First-principles data

At the DFT-PBEsol level, tetragonal Ag2NiAl3 [P4/mmm, tetragonal] shows an average volume per atom of 14 Å3/atom. According to PET-OMAD-S+D3(BJ) (machine-learned potential), IBr3 [P-1] (at 1 GPa) has an average volume per atom of 29 Å3/atom. According to SG4, monoclinic ScCuSnS3 [P2_1/m, monoclinic] has an average volume per atom of 18 Å3/atom. According to sX-LDA, tetragonal ScInN2 [P-4m2, tetragonal] (+0.75% uniaxial strain along [001]) has a calculated smallest direct gap of 2.441 eV. According to r²SCAN+D3(BJ)-ATM, ScTi5W2Zn4 [I4/mmm] has a total magnetic moment per atom of 0.1 μB/atom. According to DFT (LDA), monoclinic Ag2CuZn [C2/m, monoclinic] (remark: without LO-TO splitting) has a top zone-centre optical mode of 235 1/cm. According to PET-OMAD-S (machine-learned potential), cubic Sr2AuBi [Fm-3m, cubic] (remark: without LO-TO splitting) has a top zone-centre optical mode of 118 1/cm. At the DFT-r2SCAN level, TaPt5 [Cmmm] shows an average volume per atom of 16 Å3/atom. At the DFT-PBEsol level, tetragonal BaSb2O6 [P4/mmm, tetragonal] (+2% biaxial strain in the (001) plane) shows a calculated band-gap energy of 0.0 eV. At the DFT-HSE06 level, tetragonal NdTeSe2O [P4/nmm, tetragonal] shows an average volume per atom of 23 Å3/atom. According to DFT-PBEsol, monoclinic CuGe2As3 [Cc, monoclinic] has a lowest optical-branch frequency at the BZ center (negative for an imaginary mode) of 53.50 1/cm. Experiment gives unstrained Mn3Ge (hexagonal, breathing kagome, P63/mmc) an ordered moment of 2.2 μB (for Mn, 10 K, polarized neutron diffraction). According to DFT-HSE06, D019 Mn3Ge (-2.25% uniaxial strain along [0001]) has a N(E) within ~0.2 eV of EF of 0.478 states/eV per atom, an electron spin polarization in an energy window around EF of -56.06 %, a largest local magnetic moment (spin contribution) of 4.247 μ_B, an energy relative to the unstrained structure of 2.774 meV per atom and a uniaxial stress (tension positive) of -2.305 GPa. According to DFT-HSE06, orthorhombic Ba3Sr4O7 [Immm, orthorhombic] has a calculated band-gap energy of 3.9 eV. According to DFT-PBEsol, TiNiPd2 [P4/mmm] (at 6 GPa) has a lowest optical-branch frequency at the BZ center (negative for an imaginary mode) of 142.8 1/cm. At the DFT-HSE06 level, hexagonal HfPtNiGa [P-6m2, hexagonal] shows a formation energy from the elements of -0.9 eV per atom. At the DFT-r2SCAN level, TiVGe [Ima2] shows a formation energy from the elements of -0.4 eV per atom. At the DFT-PBEsol level, orthorhombic YIn2GaN4 [Pmm2, orthorhombic] shows an average volume per atom of 15 Å3/atom. According to DFT-PBEsol, Sr2Ga3Ge [Pmm2] has a formation energy from the elements of -0.6 eV per atom. At the PET-MAD-S 1.6 (machine-learned potential) level, Mg4CdZnS6 [P2/m] shows a Hill-averaged shear modulus GH of 44.33 GPa, a Young's modulus (Voigt–Reuss–Hill average) of 112.9 GPa, a Hill-averaged Poisson ratio of 0.273, a longitudinal wave speed cL in a polycrystal of 6.268 km/s, a transverse elastic wave velocity in the polycrystal of 3.502 km/s and a Debye temperature from elastic wave velocities of 443.8 K. At the DFT-PBEsol level, orthorhombic CdZn3S4 [Amm2, orthorhombic] (+1.6% biaxial strain in the (001) plane, other dimensions held) (remark: without LO-TO splitting) shows a top zone-centre optical mode of 317 1/cm. Experiment gives TiS2 (C2/m) a volume of 39.12 Å³/atom (diffraction). At the CHGNet 0.3.0 (machine-learned potential) level, cubic TiS2 shows an average volume per atom of 20 Å3/atom. At the DFT-HSE06 level, monoclinic Rb2Zn2OS2 [C2/m, monoclinic] shows an average distance from S to its 3 nearest neighbors of 2.429 Å. In experiments on unstrained SnO2 (P42/mnm), the volume is 11.91 Å³/atom (diffraction). At the DFT-PBEsol level, rutile SnO2 [P4_2/mnm, tetragonal] (+1% biaxial strain in the (100) plane) shows an average volume per atom of 12 Å3/atom. At the DFT-PBEsol level, tetragonal EuSc2O4I [P4/mmm, tetragonal] shows a total magnetic moment per atom of 0.8 μB/atom. At the DFT (LDA) level, hexagonal Sc2TeS [P6_3/mmc, hexagonal] (-3.6% biaxial strain in the (0001) plane) shows an average volume per atom of 19 Å3/atom. According to AM05, monoclinic AlScGe2O7 [C2, monoclinic] has a calculated smallest direct gap of 4.149 eV. According to PET-OMat-S (machine-learned potential), tetragonal LaZn2P2 [I4/mmm, tetragonal] has an average volume per atom of 19 Å3/atom. At the DFT-r2SCAN level, monoclinic Ba2Ag5SbSe5S [Cm, monoclinic] shows a harmonic average of the effective mass of holes over crystal directions of 0.880 m₀. At the WC level, Hf2TiSiO8 [I-4m2] (at 6 GPa) shows a calculated smallest direct gap of 3.803 eV. According to MACE-MPA-0 (machine-learned potential), rhombohedral TlSiP [R3m, rhombohedral] (remark: without LO-TO splitting) has a top zone-centre optical mode of 417 1/cm. According to DFT-HSE06, rhombohedral SrThBr6 [R-3, rhombohedral] has a calculated band-gap energy of 5.5 eV. According to PET-OMAD-S (machine-learned potential), monoclinic MgScAlHfN4 [P2/m, monoclinic] has an average volume per atom of 10 Å3/atom.